Compound  Symmetry  Case  observed  Theory  Remark  Result
Y3Li4Ge4  Immm  -  -  MS-PBEl  -  D(E) averaged from about 0.4 eV below to about 0.4 eV above EF 0.237 states/eV per atom
AsCs2F6Rb  Fm-3m, cubic  +2.4% biaxial strain in the (110) plane  -  DFT-r2SCAN  -  calculated electronic band gap 4.80 eV
CuGaTeS  Cc  -2% biaxial strain in the (001) plane  -  DFT-PBEsol  -  atomic volume 21.8 A^3/atom
C2CrHfN2Ti2  Cm, monoclinic  Cm order with 42% unlike pairs  -  DFT-PBEsol  -  magnetic moment 0.17 Bohr magnetons per atom
AgMg6Pt2  P-3m1, trigonal  -  -  DFT-HSE06  -  D(E) averaged from about 0.2 eV below to about 0.2 eV above EF 0.303 states/eV per atom
A15 AuV3  -  -  -  r2SCAN+rVV10  -  formation energy per atom -0.08 eV per atom
AuTa4  I4/m, tetragonal  -  -  SevenNet-0 (machine-learned potential)  doubtful: it relaxed to a cell whose proportions differ from the given one's by over 8%  isotropic shear modulus μ (Hill approximation) 19.35 GPa; E_VRH 55.96 GPa; stiffness matrix element C11 185.6 GPa; stiffness matrix element C12 153.9 GPa; stiffness matrix element C13 172.2 GPa; stiffness matrix element C33 216.5 GPa
S6Sn2Te  P-31m, trigonal  -  -  rev-vdW-DF2  -  stiffness matrix element C33 28.07 GPa; stiffness matrix element C44 9.76 GPa; Poisson's ratio (Voigt–Reuss–Hill average) 0.260
C6FeGe2N6  P-3, trigonal  at 1 GPa  -  r2SCAN+rVV10  doubtful: the cells may differ in a second way, such as a distortion that only some of them made, so their differences needn't come from the stated change  calculated minimum vertical band gap 4.126 eV
Pd3S  Cmcm, orthorhombic  -  -  DFT-r2SCAN  -  distance from palladium to the furthest atom in its first coordination sphere 2.395 angstrom
C30H16N9  P-1, triclinic  -  -  DFT-r2SCAN  -  largest local magnetic moment (spin contribution) 0.088 μB
CTe2  Cmce  at 3 GPa  -  rVV10  -  atomic volume 27.3 A^3/atom
Ge2Ni7V  I4/mmm, tetragonal  -  -  optB88-vdW  -  atomic volume 12.7 A^3/atom
Co5Ir2Ni3  P3m1, trigonal  on the lattice of Ru3Ir2Co5  -  vdW-DF-cx  -  D(E) averaged from about 0.2 eV below to about 0.2 eV above EF 1.341 states/eV per atom; spin polarization near the Fermi level -34.72 %; largest local magnetic moment (spin contribution) 1.723 μB
C14H12N2O4  P-1, triclinic  -  -  HSE06+D3(BJ)  doubtful: it includes the strain energy of another functional's geometry  formation energy per atom -0.27 eV per atom
CoS8Ti4  C2/m, monoclinic  -  -  DFT-HSE06  -  calculated electronic band gap 0.00 eV
CoCu2In2PtZr2  P-4m2, tetragonal  -  -  HISS  -  atomic volume 16.8 A^3/atom
Bi2Cs3K3  P3m1, trigonal  -  -  DFT-PBEsol  -  D(E) averaged from about 0.2 eV below to about 0.2 eV above EF 0.597 states/eV per atom
Co8Fe  I4/mmm, tetragonal  -  -  DFT-r2SCAN  -  D(E) averaged from about 0.2 eV below to about 0.2 eV above EF 0.686 states/eV per atom; spin polarization near the Fermi level -63.14 %; largest local magnetic moment (spin contribution) 2.886 μB
C20H8N2S4  P2_1, monoclinic  at 3 GPa  -  r2SCAN+D3(BJ)  -  minimum optical phonon frequency ω_min at the Γ point (imaginary modes negative) 13.88 cm-1
WS2  -  sheet, +0.5% biaxial strain in its plane  -  DFT-r2SCAN  -  strain energy 0.804 meV per atom; avg. in-plane σ2D (tension > 0) 0.945 N/m
Mg2GeO4  C2/m  -  Mg2GeO4 (Pnma): longitudinal speed of sound = 7.4 km/s (polycrystal, 98.3% dense, 293 K, ultrasonic); Mg2GeO4 (olivine structure, Pnma): transverse speed of sound = 4.22 km/s (polycrystal, bulk density 3.97 g/cm3); Mg2GeO4 (spinel, Fd-3m): shear modulus = 110 GPa (single crystal, 298 K)  MACE-MPA-0+D3(BJ) (machine-learned potential)  -  isotropic shear modulus μ (Hill approximation) 70.75 GPa; E_VRH 182.1 GPa; Poisson's ratio (Voigt–Reuss–Hill average) 0.287; polycrystalline longitudinal sound velocity 7.352 km s⁻¹; isotropic aggregate VS 4.019 km s⁻¹; θD^el 618.7 K
Pd2Pt3Rh  P4/mmm, tetragonal  -  -  MACE-MPA-0 (machine-learned potential)  -  bulk modulus K 218 GPa
AuBiPb  P3m1, trigonal  +1% biaxial strain in the (0001) plane  -  DFT-r2SCAN  -  atomic volume 29.8 A^3/atom
Co3PtSi8  Cmmm, orthorhombic  -  -  SevenNet-0 (machine-learned potential)  -  atomic volume 13.7 A^3/atom
CsIO3  R3m, rhombohedral  -  volume = 20.37 Å³/atom (296 K, diffraction)  PBEsol+D3(BJ)  -  atomic volume 18.5 A^3/atom
BaO3V  P2_1/m, monoclinic  -  -  B1WC  -  magnetic moment 0.20 Bohr magnetons per atom
Cu2Lu2PbS6Sr  Amm2, orthorhombic  -1.5% uniaxial strain along [100]  -  DFT-r2SCAN  -  effective mass of electrons 0.65 m_0
RuCo4Si5  Cmmm  -  -  DFT-r2SCAN  -  D(E) averaged from about 0.2 eV below to about 0.2 eV above EF 0.317 states/eV per atom; spin polarization near the Fermi level -9.03 %; largest local magnetic moment (spin contribution) 0.987 μB
Mg2O6SiZr  R3, rhombohedral  -  -  TPSS  doubtful  direction-averaged hole mass mh (harmonic mean) 3.117 m_0
Cs2InBiI6  Fm-3m  +3% biaxial strain in the (111) plane, other dimensions held  -  DFT-HSE06  -  average nearest-neighbor distance 3.347 angstrom; d_min(Bi–first shell) 3.093 angstrom; distance from bismuth to the furthest atom in its first coordination sphere 3.093 angstrom
Hf8PdRu3  P4/mmm, tetragonal  -  -  DFT-HSE06  -  calculated electronic band gap 0.00 eV